DFT results

* Li$_2$W$_2$O$_7$ in P$\bar{1}$: G₀W₀@r2SCAN lowest direct r2SCAN+G0W0 bandgap 6.02 eV, direct QP gap minus fundamental QP gap (G_0W_0 from r2SCAN) 0.07 eV; vs experimental value: optical gap 4.03 eV (powder, absorption onset in UV-Vis diffuse reflectance)
* La$_2$ZrTe$_4$Se in Pnma, start: r²SCAN: G₀W₀@r2SCAN lowest direct r2SCAN+G0W0 bandgap 1.40 eV, direct QP gap minus fundamental QP gap (G_0W_0 from r2SCAN) 0.00 eV